| Compound | Symmetry | System | Theory | Remark | Result | experiment |
|---|---|---|---|---|---|---|
| Al5C3N | P63/mmc | - | PBEsol | without LO-TO splitting | top optical phonon 833 cm⁻¹ | Al5C3N (P63mc): highest zone-centre phonon 855 cm⁻¹ (powder, Raman backscattering) |
| MoW6Ta | R-3m, rhombohedral | shear strain of +6.75% between the [0001] and [1-100] directions | r2SCAN | - | density of states within about 0.2 eV of the Fermi level 0.375 states/eV per atom; energy relative to the unstrained cell 36.09 meV/atom; shear stress 10.29 GPa | - |
| SrIn2 | P63/mmc | -1% uniaxial strain along [1-100] | PBE | - | mean transverse strain 0.267 % | - |
| VMg4N4 | P-43m, cubic | -1.2% (001) biaxial strain | PBE | - | net moment 0.1 μB per atom | - |
| ordered Hf0.5Zr0.5SiO4 | I-4, tetragonal | - | PBE | - | volume 10 Å³ per atom | - |
| Al3Ag | P4/mmm, tetragonal | -1% (001) biaxial strain | PBE | - | lowest optical phonon at the zone centre (negative if imaginary) 69.59 cm⁻¹ | - |
| Cu2La2SrO6 | I4/mmm, tetragonal | - | PBE+D3 | - | density of states within about 0.4 eV of the Fermi level 0.173 states/eV per atom | - |
| bcc iron | Im-3m, cubic | - | LDA | - | volume 10 Å³ per atom | volume 11.77 Å³/atom (300 K, diffraction) |
| TiNbSnSrO6 | F-43m, cubic | at p = 7.5 GPa | r2SCAN+rVV10 | - | calculated band gap 0.0 eV | - |
| ordered TiW0.5Mo0.5C2 | C2/m, monoclinic | - | r2SCAN | - | density of states within about 0.2 eV of the Fermi level 0.313 states/eV per atom | - |
| MnSi2O5 | C2/c | - | PBE+U | - | net moment 0.0 μB per atom | - |
| NiMoWTi | F-43m, cubic | - | PW91 | - | density of states within about 0.2 eV of the Fermi level 1.269 states/eV per atom; mean Fermi velocity 2.584 10⁵ m/s | - |